CdMgGa4O8 (F-43m) | SevenNet-0 (machine-learned potential) | V/N 11 Å³ per atom
zinc-blende GaN (F-43m) | PET-OMat-S+D3(BJ) (machine-learned potential) | V/N 12 Å³ per atom [experimental value: GaN (P63mc): volume = 11.52 Å³/atom (diffraction)]
Mg3CdSnSiO8 (R3m) | SevenNet-0 (machine-learned potential) | V/N 11 Å³ per atom
tetra-auricupride (AuCu) | DFT-PBEsol | V/N 14 Å³ per atom [experimental value: volume = 14.39 Å³/atom (diffraction)]
orthorhombic LiMgN | DFT-PBEsol | V/N 10 Å³ per atom
SnHfSi2O8 (P-1) | SevenNet-l3i5 (machine-learned potential) | V/N 10 Å³ per atom
LaOBiS2 (P4/nmm) | PBE+D3(BJ) | V/N 22 Å³ per atom
Cs3CoF6 (Fm-3m) | DFT-PBE (remark: not the ground state) | V/N 22 Å³ per atom
CsRbAu2 (P4/mmm) | DFT-r2SCAN | V/N 37 Å³ per atom
L12 La3In (Pm-3m) | DFT-r2SCAN | V/N 33 Å³ per atom [experimental value: volume = 32.88 Å³/atom (diffraction)]
orthorhombic RuB2 | DFT-r2SCAN | V/N 9 Å³ per atom [experimental value: volume = 8.97 Å³/atom (diffraction)]
Ni8SnGeSi6 (Amm2) | MACE-MPA-0 (machine-learned potential) (remark: doubtful: it relaxed to a cell whose proportions differ from the given one's by over 8%) | V/N 12 Å³ per atom
AlInGa6N8 (Cm) | DFT-r2SCAN | V/N 12 Å³ per atom
anatase TiO2 | PET-MAD-S 1.6 (machine-learned potential) | V/N 11 Å³ per atom [experimental value: volume = 12.01 Å³/atom (diffraction)]
baddeleyite (ZrO2) | DFT-PBE | V/N 12 Å³ per atom [experimental value: volume = 11.88 Å³/atom (diffraction)]
RbCd4As3 (C2/m) | PET-OMAD-S (machine-learned potential) | V/N 26 Å³ per atom [experimental value: RbCd4As3 (R-3m): volume = 26.70 Å³/atom (200 K, diffraction)]